Computed values

r²SCAN gives ZrScP (space group P-62m, No. 189) a V/N of 18 Å³ per atom. r²SCAN gives Ti5Ge3 (space group I4/mcm, No. 140) a V/N of 16 Å³ per atom. In the lab, Ti5Ge3 (P63/mcm) shows a volume of 16.06 Å³/atom (diffraction). r²SCAN predicts that Co2FeGe4 (space group C2/m, No. 12) has a V/N of 14 Å³ per atom. r²SCAN predicts that Zr2BaNaF11 (space group I4_1/a, No. 88) has a V/N of 13 Å³ per atom. In the lab, it shows a volume of 13.30 Å³/atom (293 K, diffraction). r²SCAN gives Zn15Cu2Zr2 (space group R-3m, No. 166) a V/N of 14 Å³ per atom. r²SCAN gives Au5Ho2F21 (space group P-1, No. 2) a V/N of 15 Å³ per atom. When it is measured, the volume is 15.14 Å³/atom (diffraction). r²SCAN predicts that CdLaK2F8 (space group Pmmm, No. 47) has a V/N of 16 Å³ per atom. r²SCAN predicts that SrYb2(PO4)2·2H2O (space group C2/m, No. 12) has a V/N of 11 Å³ per atom. r²SCAN predicts that Cu3Se2Br (space group Cc) has a V/N of 21 Å³ per atom. r²SCAN predicts that Ag4SiP8 (space group I41/a) has a V/N of 19 Å³ per atom. r2SCAN+U gives BiCr(SeO3)3 (space group P212121) a V/N of 15 Å³ per atom. r²SCAN predicts that Tb4Si3S12 (space group P2_1/c, No. 14) has a V/N of 23 Å³ per atom. Experimentally, it has a volume of 22.68 Å³/atom (diffraction). r²SCAN predicts that Al3CuMg (space group Pnma, No. 62) has a V/N of 17 Å³ per atom. r²SCAN predicts that Al8Mo2W (space group C2/m, No. 12) has a V/N of 15 Å³ per atom. r²SCAN predicts that AuF3 (space group R-3c) has a V/N of 17 Å³ per atom. r2SCAN+U+rVV10 predicts that NiN4H10S2O8 (space group P-1, No. 2) has a V/N of 8 Å³ per atom. When it is measured, the volume is 8.51 Å³/atom (293 K, diffraction).